ZrTiMo2C4 (zirconium titanium molybdenum carbide) in C2/m; DFT-HSE06; computed Eg 0.00 eV
In4GaAs5 (indium gallium arsenide) in I-4, (1 0 0) facet, film thickness 9.5 Å; DFT-HSE06; computed Eg 1.27 eV [expt.: Ga0.2In0.8As (alloy, F-43m): band gap 0.51 eV (film, 300 K, direct, epitaxial single crystal on (100) GaAs, n = 1e17 to 1e18 cm-3, electroreflectance)]
CaIrGaSn intermetallic in Cmc2_1, (1 1 0) facet, film thickness 11.8 Å; HSEsol+SOC; computed Eg 0.00 eV
La3PSe2 in C2/m, (010) surface, 12.7 Å film; DFT-r2SCAN; computed Eg 0.00 eV
ScTaAu8 intermetallic in P4/m; HISS+SOC; computed Eg 0.00 eV
Ti6Ru5Ir intermetallic in Immm, (0 0 1) facet, film thickness 19.4 Å; HISS; computed Eg 0.00 eV
BeCu2Br4 (beryllium copper bromide) in I-42m, (1 0 0) facet, film thickness 8.4 Å; DFT-PBEsol; computed Eg 2.42 eV
Sb2SSe2 in R3m, isolated sheet, 2-layer stack; HSE06+D3; computed Eg 0.70 eV [expt.: Sb2SSe2 (alloy, Pnma): band gap 1.25 eV (nanostructure, optical absorption)]